Compound; Space group; System; Method; Remark; Volume [Å³/atom]; observed
zinc-blende ZnS; #216; -; r2SCAN+D3(BJ); -; 19.3; volume 19.09 Å³/atom (diffraction)
Li2BiNbSe6; #83; under 0.5 GPa pressure; DFT (PBEsol); -; 25.1; -
LaCuMo2O6; #123; -; DFT (PBEsol); -; 12.1; -
Ta4MoC5; #166; ε_biax = +1.5% in the (10-10) plane; CHGNet 0.3.0 (machine-learned potential); -; 11.2; -
GeSi3; P3m1; -1% biaxial strain in the (10-10) plane; Tersoff (force field); -; 20.4; -
BiPO4; Cmcm; -; PET-OMAD-S (machine-learned potential); -; 13.3; BiPO4 (P21/m): volume 13.44 Å³/atom (diffraction)
Mg3SeTe2; Imm2; -; SevenNet-0 (machine-learned potential); -; 31.6; -
Hf2SeS; #44; -; DFT-LDA; -; 17.4; -
Fe7Sn4; #187; -; PET-OMat-S (machine-learned potential); -; 15.7; -
Al5PAs4; I-4m2; -; GFN1-xTB (tight binding); -; 21.6; -
Hf4Co7Ge6; Im-3m; -; r2SCAN meta-GGA; -; 13.8; -
SnSi3; #6; -; SevenNet-l3i5 (machine-learned potential); -; 23.9; -
AuInS2; #12; -; DFT (PBE); -; 21.0; -
PbSiAs2; #160; -; DFT-LDA; -; 27.7; -
RuPtNi6Si8; #6; -; MACE-MPA-0 (machine-learned potential); -; 12.8; -
Hf4CN3; #65; ε_biax = +1% in the (100) plane; DFT (PBEsol); -; 11.7; -
Mg4TeSeS2; #8; -; SevenNet-l3i5 (machine-learned potential); -; 26.6; -
SnSiGe2; #115; -; RPBE; -; 26.5; -
Hf2GeTiO8; P-4m2; -; MACE-MPA-0 (machine-learned potential); -; 10.8; -
In2CS; P3m1; -; DFT-LDA; -; 20.3; -
TaNbCN; Cm; -2.4% uniaxial strain along [010]; DFT (PBEsol); -; 10.6; -
W2MoCrN4; #8; ε_biax = +1.5% in the (100) plane; DFT (PBE); doubtful; 10.0; -
CuCo2O2S2; #74; [001] axis strained uniaxially by +0.5%; DFT (PBEsol); -; 11.5; -
Al3NPAs; #156; -; DFT (PBE); -; 18.0; -
CdHgBr4; #115; ε_biax = +1.5% in the (001) plane; PBE+D3(BJ); -; 33.2; -
ScCdInO4; #74; [100] axis strained uniaxially by +3%; DFT (PBE); -; 14.1; -
TiCu; #166; -; r2SCAN meta-GGA; -; 14.2; TiCu (P4/mmm): volume 14.08 Å³/atom (diffraction)
Al2AsSb; #156; -; PBE+D3; -; 26.3; -
YGa2; P6/mmm; -; DFT (PBEsol); -; 20.2; volume 21.05 Å³/atom (diffraction)
Hf2Zr5N7; #166; -; DFT (PBE); -; 12.0; -
cubic PbTiO3; #221; initial space group: Pm-3m; DFT (PBE); -; 12.5; PbTiO3 (P4mm): volume 12.67 Å³/atom (158 K, diffraction)
AlGa3N4; #8; 42% unlike-species pairs, Cm ordering; PET-OMAD-S (machine-learned potential); -; 11.2; -